Simulation summary

## CuS2Sr (space group Cmcm)
TM results
calculated band gap: 0.00 eV

## PdAg15 (space group P-6m2), neutral Ag interstitial, 32-atom cell, Ag-rich
DFT-PBEsol results
remark: doubtful
E_form: 3.93 eV

## AgInSr3(001) surface (space group Cmcm), 5.6 Å thick
DFT-HSE06 results
electron work function: 2.69 eV

## ordered Ga0.5Al0.5As (space group Pm), neutral gallium vacancy (site 1 of 3), supercell size: 48 atoms, reference: pure elements
DFT (LDA) results
remark: doubtful: it includes the strain energy of another functional's geometry
E_form: 3.85 eV

## AuCaGa, slab model of the (100) surface, thickness: approx. 8 Å, indexing: ordered cell, substitution: Sr for outermost Ca
DFT-PBEsol results
calculated band gap: 0.00 eV

## Sc2VAsO8 (space group I-4m2)
PET-OMat-S+D3(BJ) (machine-learned potential) results
atomic volume: 11.9 Å^3/atom

## BiSbSeTe2 (space group R-3m), 2D slab, 2 layers thick
PBEsol+D3 results
electron effective mass m*: 0.08 m_0

## ordered Ga0.25Al0.75Sb (space group Pmm2), neutral antisite antimony on the aluminum sublattice (site 2 of 2), simulation box of 32 atoms
DFT-HSE06 results
remark: doubtful
calculated widest band gap in the vicinity of the Fermi level: 0.401 eV

## MnPPd (space group P31m)
SCAN results
density of states within about 0.4 eV of the Fermi energy: 0.587 states/eV per atom
electron spin polarization in an energy window around E_F: -14.30 %
largest local spin magnetic moment μ_spin: 3.044 μB

## Al3MgRu2 (space group P4/mmm)
DFT-PBEsol results
remark: doubtful
density of states within about 0.4 eV of the Fermi energy: 0.292 states/eV per atom

## RuTi2W(110) surface (space group P4/mmm), 10.9 Å thick
DFT-HSE06 results
density of states within about 0.2 eV of the Fermi energy: 0.871 states/eV per atom

## AsCoO4 (space group C2/m), 2D slab, 2 layers thick
HSE06+D3 results
electron effective mass m*: 0.81 m_0

## ordered Pt5Zn0.5Hg0.5Al2 (space group Immm)
PET-OMAD-S (machine-learned potential) results
polycrystalline shear modulus in the Voigt-Reuss-Hill approximation: 77.13 GPa
modulus of elasticity (Hill average): 205.9 GPa
highest Γ-point phonon frequency of the simulation cell: 277.4 cm^-1
ΔE_mix vs. Cmmm Pt5ZnAl2 and Cmmm Pt5HgAl2: 6.032 meV/atom
Hill-averaged Poisson ratio: 0.335
longitudinal sound velocity v_l (polycrystalline): 4.356 km s⁻¹

## Al2Cu2Zn(100) surface (space group Pmmn), 4.1 Å thick
SevenNet-l3i5 (machine-learned potential) results
surface energy per unit area: 1.14 J m-2

## stephanite (Ag5S4Sb), titanium atom occupying an antimony lattice site, substituted fraction x = 1/4
DSH results
calculated widest band gap in the vicinity of the Fermi level: 1.722 eV
calculated energy separation between the highest filled and lowest empty states: 1.722 eV
total spin moment per cell: 1 μB
largest local spin magnetic moment μ_spin: 0.742 μB
expt.: undoped Ag5S4Sb (stephanite, Cmc21): band gap = 1.6 eV

## CeMgSn2 (space group I-42m)
DFT-r2SCAN results
density of states within about 0.4 eV of the Fermi energy: 1.153 states/eV per atom
electron spin polarization in an energy window around E_F: 75.03 %
largest local spin magnetic moment μ_spin: 0.904 μB

## Ta3Nb3S8 (space group Pm)
DFT-r2SCAN results
mean nearest-neighbour (NN) distance of niobium for a coordination number of 8: 2.619 angstrom
mean nearest-neighbour (NN) distance of tantalum for a coordination number of 8: 2.611 angstrom

## Fe5PdPt4(110) surface (space group P2/m), 9.2 Å thick
DFT-PBEsol results
total magnetic moment per atom: 1.69 μ_B/atom

## ordered MnP0.5As0.5(010) surface (space group Pmn21), 10.6 Å thick
DFT-PBEsol results
electron work function: 4.72 eV

## SSeSi (space group Cmmm), indium atom occupying a silicon lattice site, substituted fraction x = 1/8
r²SCAN+D3(BJ) results
cell length a: 7.670 angstrom
cell parameter along the b axis: 10.99 angstrom
lattice parameter c: 3.554 angstrom
average distance from the dopant site to its 4 nearest neighbors: 2.519 angstrom
relative change in volume per atom: 0.946 %

## CaMoO6Sr2 (space group P21/c), tantalum atom occupying a molybdenum lattice site, substituted fraction x = 1/4
r²SCAN0 results
calculated widest band gap in the vicinity of the Fermi level: 3.161 eV
calculated energy separation between the highest filled and lowest empty states: 1.604 eV
total spin moment per cell: 1 μB
largest local spin magnetic moment μ_spin: 0.273 μB
expt.: undoped CaMoO6Sr2 (P21/c): optical gap = 2.7 eV (at room temperature, from the onset of optical absorption)

## ScCu5 (space group P6/mmm), Pd substituting for Cu (6-fold site), 10% Pd
LDA (VWN) results
density of states within about 0.4 eV of the Fermi energy: 0.539 states/eV per atom

## AgCa5(110) surface (space group P4/mmm), 10.7 Å thick
DFT-HSE06 results
remark: doubtful: it includes the strain energy of another functional's geometry
surface energy per unit area: 0.50 J m-2

## NaBa2RuO6, (110) film, about 12 Å thick, with N for the outermost O
DFT-HSE06 results
largest local spin magnetic moment μ_spin: 0.576 μB